Calculated properties

| formula | space group | case | method | remark | result | measured |
|---|---|---|---|---|---|---|
| TiNb₃C₃ | R3m | neutral V_Ti defect, 28 atoms/cell | HSE06 | - | average DOS within approximately ±0.4 eV of the Fermi level 0.379 states/eV per atom | - |
| MgSc₅N₆ (010) | C2/m | film thickness 14.2 Å | HSE06 | - | average DOS within approximately ±0.2 eV of the Fermi level 0.186 states/eV per atom | - |
| Si₄CSn₂Ge | Cm | - | LDA | doubtful: the cell and its end members may not have kept one structure | ΔH_mix relative to Si₄CGe₃ (Cm) and Si₄CSn₃ (Cm) 143.4 meV atom⁻¹ | - |
| TbAgTe2 | P-421m | - | r2SCAN | not the ground state; doubtful: it includes the strain energy of another functional's geometry | heat of formation -1.12 eV per atom | - |
| Sc5GeTe4 | I4/m | (100) surface, 13.7 Å film | r2SCAN | - | mean nearest-neighbour distance 2.757 angstrom; height difference between the highest and lowest nuclei in the film 13.40 angstrom; min. internuclear distance 2.626 angstrom | - |
| VCr₂ (001) | I4/mmm | film thickness 8.6 Å | PBEsol | - | mean nearest-neighbour distance 2.442 angstrom; height difference between the highest and lowest nuclei in the film 7.067 angstrom; min. internuclear distance 2.439 angstrom | - |
| InSiTe₃ | C2/m | ultrathin sheet, 2-layer | r²SCAN+D3(BJ) | - | ionization potential 5.45 eV | - |
| TiCuAl₅ | R3m | Zr_Ti defect, 1 out of 4 | optB88-vdW | - | average DOS within approximately ±0.4 eV of the Fermi level 0.561 states/eV per atom | - |
| orthorhombic Cu2GeSe3 | Imm2 | - | r2SCAN | - | V/N 21.6 A^3/atom | Cu2GeSe3 (Cc): volume = 21.48 Å³/atom (293 K, diffraction) |
| MgLaAgSi₂ (100) | I-4m2 | film thickness 6.4 Å | HSE06 | - | computed band-gap energy 0.00 eV | - |
| RbCd₄P₂As | R-3m | neutral V_P defect, 32-atom supercell, referenced to the pure elements | PBEsol | - | E_f 1.44 eV | - |
| UNI | - | ultrathin sheet | PBEsol | - | maximum spin magnetic moment on a single atom 1.517 μB | - |
| Cd₃HgSe₄ | Pmn2₁ | As_Se defect (site 1 of 3), 1 out of 16 | HSE06 | - | computed largest spacing between adjacent energy levels near the Fermi level 0.915 eV; computed energy of the lowest unoccupied state relative to the highest occupied state 0.000 eV | - |
| RhZnSn | F-43m | (110) surface, 6.4 Å film | HSE06 | doubtful: it includes the strain energy of another functional's geometry | γ_surf 1.12 J/m² | - |
| KSnH (100) | Ama2 | film thickness 9.3 Å | TASK | - | electron affinity (EA) 2.30 eV | - |
| SrAl₂TiO₆ (010) | C2/c | film thickness 11.0 Å | TM | - | computed lowest direct bandgap 2.619 eV | - |